Computed values

Calculations on monoclinic Al(SO₄)(OH) in C2/c, no. 15 with PBE yield a calculated smallest valence-to-conduction band separation at the same k-point of 5.78 eV.

With HSEsol, we obtain for tetragonal Cs₂TiI₂Br₄ in I4/mmm, no. 139 a calculated smallest valence-to-conduction band separation at the same k-point of 2.21 eV, a calculated band gap with SOC of 1.92 eV, a ρ of 4.49 g/cm^3 and an E_hull (compound itself excluded from the hull) of 5 meV/atom. In experiments on Cs2TiI2Br4 (alloy, Fm-3m), the optical gap is 1.13 eV (indirect optical onset).

With HSE06, we obtain for Li2SiN2 in I-42d a calculated smallest valence-to-conduction band separation at the same k-point of 6.01 eV.

With r²SCAN, we obtain for Cs2Te in Pnma (no spin) a calculated smallest valence-to-conduction band separation at the same k-point of 2.30 eV. Measurements on Cs2Te (Pnma) find a band gap of 3.3 eV.

With HSE06, we obtain for triclinic RbAu(SO₄)₂ in P1̄, no. 2 a calculated smallest valence-to-conduction band separation at the same k-point of 3.81 eV and a ρ of 4.13 g/cm^3.

With HSE06, we obtain for trigonal SrSiTeO₆ in P3̄1c, no. 163 a calculated smallest valence-to-conduction band separation at the same k-point of 5.57 eV.

With HSE06, we obtain for LiSbO3 in C2/c a calculated smallest valence-to-conduction band separation at the same k-point of 4.88 eV.

With HSE06, we obtain for NaMnMoN3 in Cc a calculated smallest valence-to-conduction band separation at the same k-point of 2.64 eV and a ρ of 4.19 g/cm^3.

Calculations on tetragonal La₃AuO₄ in P4/mmm, no. 123 with HSE06 yield a calculated smallest valence-to-conduction band separation at the same k-point of 2.20 eV and a ρ of 6.95 g/cm^3.

Calculations on Cs2AuBi in Cmcm with HSE06 yield a calculated smallest valence-to-conduction band separation at the same k-point of 1.50 eV.

With HSE06, we obtain for monoclinic Mg₂ZnN₂ in C2/c, no. 15 a calculated smallest valence-to-conduction band separation at the same k-point of 2.15 eV.

Calculations on PbF2 in P63mc with r2SCANh yield a calculated smallest valence-to-conduction band separation at the same k-point of 5.73 eV, a ρ of 8.11 g/cm^3 and an E_hull (compound itself excluded from the hull) of 50 meV/atom. Measurements on PbF2 (cubic, Fm-3m) find a band gap of 5.0 eV. Measurements on PbF2 (phase not stated) find a density of 8.24 g/cm³ (298 K).